Calculated properties

| Compound | Space group | Case | experiment | Functional | Calculated band gap [eV] |
|---|---|---|---|---|---|
| BSbO4 | I-4 | - | - | hybrid DFT (HSE06) | 4.56 |
| Sn2ZrTiO6 (tin zirconium titanium oxide) | Pmm2, No. 25 | - | - | hybrid DFT (HSE06) | 2.77 |
| Sr2HfPbO6 | I4/m | - | - | revTPSS | 2.65 |
| MoSeTe | P6_3mc, No. 186 | - | - | DFT (r2SCAN) | 0.66 |
| SnSiO4 | C2/m, No. 12 | -2% biaxial strain parallel to (100) | - | DFT (r2SCAN) | 3.30 |
| Ru2P | Pnma | -1% biaxial strain in the (001) plane | - | DFT-PBEsol | 0.00 |
| Li2SnWO6 | P4/m | at 10 GPa | - | hybrid DFT (HSE06) | 3.80 |
| LaYTaNbO8 | P2 | +1.5% biaxial strain in the (001) plane | - | GW (G0W0@PBE) | 5.19 |
| ZrSiO4 | F-43m | at 5 GPa | ZrSiO4 (amorphous) at ambient pressure: band gap 6.0 eV | B3LYP | 6.68 |
| AgAlO2 (silver aluminum oxide) | R-3m, No. 166 | - | band gap 3.2 eV (3-layer polytype, powder, diffuse reflectance) | PW91 | 1.11 |
| RuP2 (ruthenium phosphide) | Pnnm, No. 58 | lattice fixed to that of RuAs2 | unstrained RuP2 (Pnnm): optical gap 0.8 eV (single crystal, 298 K, contains 0.85 wt% Sn from flux, optical absorption edge) | hybrid DFT (HSE06) | 1.11 |
| cubic perovskite GeTiO3 | - | - | - | GW (G0W0@PBE) | 3.14 |
| Ag5BiS4Cl2 | Amm2, No. 38 | - | - | HSEsol | 0.56 |
| rock-salt PbSe | Fm-3m | started as R3m | band gap 0.27 eV (powder, diffuse reflectance) | LDA (VWN) | 0.22 |
| TaVO5 (tantalum vanadium oxide) | Pm, No. 6 | - | - | hybrid DFT (HSE06) | 1.94 |
| In4AlN5 (indium aluminum nitride) | R-3m, No. 166 | - | - | rSCAN | 0.83 |